Calculated properties

We ran SevenNet-l3i5 (machine-learned potential) on AlScN2 (C2/m) (-3% biaxial strain in the (100) plane) and found that its average volume per atom is 10 Å³/atom.
We ran r2SCAN+D3(BJ)-ATM on Cs<sub>2</sub>O<sub>8</sub>IBr (No. 119) (+1% biaxial strain in the (001) plane) and found that its average volume per atom is 21 Å³/atom.
We ran SOGGA11 on MgLaCuGa<sub>2</sub> (No. 119) and found that its average volume per atom is 21 Å³/atom.
When Sc3CoAl3Ge2 (P-62m) (+1% biaxial strain in the (10-10) plane) is calculated with SevenNet-l3i5 (machine-learned potential), the average volume per atom is 17 Å³/atom.
When TaMoNb<sub>4</sub>W<sub>6</sub> (No. 139) is calculated with PET-MAD-S 1.6 (machine-learned potential), the average volume per atom is 17 Å³/atom.
When BaAl<sub>2</sub>AgGe (No. 107) is calculated with r2SCAN, the average volume per atom is 23 Å³/atom.
When ZrTiGe2O8 (Immm) (at 5 GPa) is calculated with SG4, the average volume per atom is 10 Å³/atom.
We ran PBEsol+SOC on Mg<sub>2</sub>BN<sub>2</sub>I (No. 15) and found that its average volume per atom is 16 Å³/atom.
We ran PBEsol on SnPbGe<sub>3</sub>Si<sub>3</sub> (No. 6) and found that its average volume per atom is 25 Å³/atom.
We ran r2SCAN on RbLi₂ScSb₂ (P3̄m1) and found that its average volume per atom is 27 Å³/atom.
We ran BEEF-vdW on HgSb2S4 (C2/m) and found that its average volume per atom is 27 Å³/atom.
We ran rev-vdW-DF2 on In<sub>2</sub>SnBi<sub>2</sub> (No. 12) (+1% biaxial strain in the (100) plane) and found that its average volume per atom is 31 Å³/atom.
Experiment gives Ag (Fm-3m) a volume of 16.87 Å³/atom (diffraction). We ran HSE06 on Ag (silver) (No. 225) and found that its average volume per atom is 18 Å³/atom.
We ran MS2 on VW<sub>3</sub> (No. 123) and found that its average volume per atom is 15 Å³/atom.
When Fe<sub>2</sub>CoPd (No. 12) is calculated with EAM (force field), the average volume per atom is 13 Å³/atom.
We ran LDA on GeSi<sub>6</sub>C (No. 156) (+1.5% biaxial strain in the (0001) plane) and found that its average volume per atom is 18 Å³/atom.
In the lab, Si3N4 (P63/m) shows a volume of 10.39 Å³/atom (150 K, diffraction). When gamma-silicon nitride (No. 227) is calculated with PET-MAD-S 1.6 (machine-learned potential), the average volume per atom is 8 Å³/atom.
When Tl<sub>6</sub>MoO<sub>12</sub> (No. 148) is calculated with PET-OMAD-S (machine-learned potential), the average volume per atom is 14 Å³/atom.
We ran SCAN+rVV10 on AlNbO<sub>4</sub> (aluminum niobate) (No. 119) (started as Imm2) and found that its average volume per atom is 11 Å³/atom.
When ScCuSi (P63/mmc) (+0.8% biaxial strain in the (0001) plane) is calculated with r2SCAN, the average volume per atom is 16 Å³/atom.
We ran WC on ZnAlGaO<sub>4</sub> (No. 74) and found that its average volume per atom is 10 Å³/atom.
When Pd<sub>2</sub>CdCu<sub>3</sub> (No. 123) is calculated with PBEsol, the average volume per atom is 14 Å³/atom.
When K<sub>2</sub>HfTeO<sub>6</sub> (No. 225) is calculated with LDA+U, the average volume per atom is 12 Å³/atom.
We ran LDA on InHgF<sub>3</sub> (No. 221) and found that its average volume per atom is 18 Å³/atom.